Computed values

cubic BaZrO3 (Pm-3m); DFT-r2SCAN (remark: doubtful); hole effective mass (harmonic mean over directions): 1.270 m_0
tetragonal GeSiO4 (#113), under biaxial strain of -0.8% in the (001) plane; DFT-r2SCAN; a: 4.261 Å; lattice constant c: 5.586 Å; calculated density: 5.394 g/cc; average nearest-neighbour interatomic distance: 1.791 Å; shortest bond length from O to its first coordination sphere: 1.775 Å; first-shell O bond distance (max.): 1.875 Å
tetragonal Cu2CdSiS4 (#121); DFT-HSE06; calculated electronic band gap: 2.3 eV; vs measured: Cu2CdSiS4 (orthorhombic, Pmn21): band gap = 2.45 eV
orthorhombic TiTaNb3 (#42), same cell size and shape as TiTaW3; DFT-PBEsol; N(E) within ~0.2 eV of EF: 1.468 states/eV per atom
orthorhombic NiAl3 (#47), under biaxial strain of -2.4% in the (010) plane; DFT-r2SCAN; first-shell Ni bond distance (max.): 2.699 Å; εzz (z normal to the (010) plane): 1.989 %
Rb2CuNiF6 (Fm-3m); DFT-PBEsol; magnetization M: 0.1 μB per atom
brookite TiO2 (Pbca), +0.75% biaxial strain in the (001) plane; DFT-PBEsol; volume: 11 Å³ per atom; vs measured: unstrained TiO2 (Pbca): volume = 10.72 Å³/atom (diffraction)
tetragonal AgSbS2 (#141); PET-OMat-S (machine-learned potential); energy difference ΔE with respect to the C2/c phase: 75.11 meV atom⁻¹